First-principles data

compound, space group, theory, result
Co4IrPd4, "C2/m, #12", r2SCAN meta-GGA, site magnetic moment (max.) 2.21 Bohr magnetons; net magnetization 1.01 T; Fermi-level spin polarization magnitude 59 %; ferromagnetic stabilization energy relative to the lowest competing magnetic order 40.3 meV per magnetic atom
O7Rb4V2, "C2/m, #12", r2SCAN meta-GGA, shear modulus μ 17 GPa; tensile modulus 43 GPa
CoGaGe3Ni3, "R3, #146", r2SCAN meta-GGA, formation energy per atom -0.17 eV/atom
CuHfTe2, "P3m1, #156", r2SCAN meta-GGA, average volume per atom 25.3 A^3/atom
Sb5AsTe3, P3m1, r²SCAN+rVV10, elongation of the Wulff shape 1
HfO8Sn3, "Pmma, #51", r2SCAN meta-GGA, K0 212 GPa
MgO5Zn4, "I-4, #82", r2SCAN meta-GGA, average volume per atom 11.8 A^3/atom
Tb3BiO6, Ia-3, "the Hubbard-I limit (on PBEsol, with multiplets scaled to measurement)", f-ion valence in the Hubbard-I approximation 3; VB → f electron transfer energy in the Hubbard-I limit 6.5 eV